DFT results

## InGa3As4 (P-43m)
r2SCAN+rVV10 results
ΔEf: -0.40 eV/atom

## ZnGa₂GeP₄ (I-4), start: HSE06
GW (G0W0@HSE06) results
computed E_gap: 1.95 eV

## ZnBeTe2 (P-4m2), temperature: 300
Boltzmann equation in PET-MAD, on a structure that the potential relaxed and DFT didn't results
MLIP-BTE ⟨κ_lat⟩ at room temperature: 18.33 W/m-K
κph at room temperature along the most thermally conductive direction, from the BTE using a machine learning potential (MLP): 21.14 W/m-K
MLIP-BTE phonon thermal conductivity at room temperature, minimised over all directions: 12.71 W/m-K
anisotropy factor κ_lat(max)/κ_lat(min) at room temperature from the BTE with MLIP force constants: 1.66
isotopically pure mean κL at room temperature (MLIP, BTE): 19.93 W/m-K
average fractional linewidth Γ/ω at room temperature from the phonon BTE with an ML potential: 0.66 %

## SrPd₂Al₂ (I4/mmm)
PBEsol results
ΔEf: -0.69 eV/atom

## K₂TlBi₃ (P-3m1)
r2SCAN+rVV10 results
ΔEf: -0.29 eV/atom

## ZnBe₂Te₃ (Cmc2₁), (010) surface plane
r2SCAN results
surface energy: 0.35 J/m^2

## monoclinic TiO (C2/m)
r2SCAN+U results
shear modulus of elasticity: 110 GPa
E: 274 GPa

## Bi2Sn2Se5 (P-3m1)
r2SCAN results
shear modulus of elasticity: 17 GPa
E: 43 GPa

## ZrNbCN (P4/mmm)
r2SCAN results
density ρ: 7.46 g cm⁻³
signed distance to the hull of all other phases (positive above): 64 meV per atom
E_coh per atom: 7.35 eV/atom
Fermi-level density of states: 0.36 per eV per atom

## SrNbO3 (Pnma)
r2SCAN results
difference in reflectivity between polarization directions at a wavelength of 633 nm: 5 points
average interband ε2 from 800 to 2500 nm: 0.3
mean absorption cross section per unit volume of a small sphere in water at wavelengths from 700 to 1350 nm: 52.0 μm² per μm³
mean absorption cross section per unit volume of a small sphere in water at wavelengths from 400 to 700 nm: 10.2 μm² per μm³

## ScAsS (Pnma)
r2SCAN results
mean atomic volume: 19.8 Å³ per atom

## NaPrP₂S₆ (P2₁/c)
r2SCAN results
remark: 4f moments left out
net magnetic moment μ: 0.00 μ_B/atom

## ordered Ga₀.₂₅Al₀.₇₅N (Pm)
HSE06 results
computed E_gap: 4.93 eV
experimental value: Ga0.25Al0.75N (alloy, wurtzite, P63mc): band gap 5.25 eV (film, 300 K, deep-UV photoluminescence)

## DyBiO₂Cl₂ (P4mm)
HSE06 results
mean atomic volume: 17.8 Å³ per atom

## LuAlO₃ (Ia-3)
HSE06 results
computed smallest valence-to-conduction band separation at the same k-point: 6.41 eV

## ordered MgSe₀.₅S₀.₅ (P-4m2), temperature: 300
Boltzmann equation in r2SCAN+rVV10 results
average κ_lat (r2SCAN+vdW, 300 K): 19.9 W/m-K
lowest directional κL at room temperature (r2SCAN, phonon BTE): 16.96 W/m-K
lattice thermal conductivity anisotropy ratio κ_max/κ_min at room temperature (BTE, r2SCAN): 1.26
average frequency-normalised phonon linewidth at room temperature (Boltzmann transport, r2SCAN): 0.73 %
coherence fraction κC/(κP + κC) at room temperature from r2SCAN BTE calculations: 0.38 %

## TmSb (Fm-3m)
r2SCAN+rVV10 results
mean atomic volume: 28.1 Å³ per atom
experimental value: volume 28.14 Å³/atom (diffraction)

## InGeAsSe (R3m)
r2SCAN+rVV10 results
computed E_gap: 0.60 eV

## Ca₂CuN₂ (I4/mmm)
r2SCAN results
density ρ: 3.70 g cm⁻³
signed distance to the hull of all other phases (positive above): 31 meV per atom
E_coh per atom: 4.23 eV/atom
Fermi-level density of states: 0.52 per eV per atom

## BeP₂ (P2₁/c)
r2SCAN results
net magnetic moment μ: 0.00 μ_B/atom

## Al₂VO₅ (Cmcm)
Meep, on r2SCAN+U with the gap of HSE06 results
wire-grid PER at 193 nm: 12.4 dB
TM transmittance of the wire-grid polarizer at 193 nm: 49 %

## Rb₂Si₂O₅ (R-3)
r2SCAN results
mean atomic volume: 17.9 Å³ per atom

## Rb2PbO3 (Cmc21)
HSE06+D3 results
ω_max(Γ) in HSE06 without LO-TO splitting: 629 1/cm
fraction of the total IR intensity in the strongest line (HSE06): 30 %
HSE06 integrated intensity of the strongest infrared band: 767 km/mol per formula unit
total IR intensity per unit volume (HSE06): 21.72 km/mol per Å³
wavenumber of the most intense infrared band calculated with HSE06: 395 1/cm

## Ir₂ZnSn₂ (Pmmn)
PBEsol results
bulk modulus B: 156 GPa

## Mn₃CoB₄ (Pm)
phonons alone in PBEsol, with the spins held in order, at 300 K results
electron MFP for e-ph scattering ℓe-ph(300 K): 3.2 nm
ρph(300 K): 60.00 micro-ohm cm

## Ba₃Y₂O₆ (I4/mmm)
r2SCAN results
mean atomic volume: 18.7 Å³ per atom

## GaSiAsSe (R3m)
HSE06 with spin-orbit coupling where it matters, averaged at 300 K, over all directions results
avg. mh* at the HSE06 level: 0.34 m_0

## Cs2RbH3 (P-3m1)
HSE06 results
computed E_gap: 3.44 eV

## Li₄RhH₅ (I4/m)
linear response in PBEsol results
λ: 0.53

## HfO(SeO₃) (C2/c)
r2SCAN, of the electrons alone, at long wavelengths results
refractive index anisotropy (Δn): 0.146
refractive index (RI): 1.886

## PrCd₃P₃ (P6₃/mmc), (10-10) surface plane
r2SCAN results
remark: 4f levels left out
ionization potential (IP): 4.46 eV

## AlTi₃N₂ MAX phase
r2SCAN, for the best-conducting or the mean polarisation results
remark: above a zero of ε1 at 0.60 eV that is too damped to count
lowest plasmon excitation energy (polarization-averaged or polarized along the best-conducting direction): 15.86 eV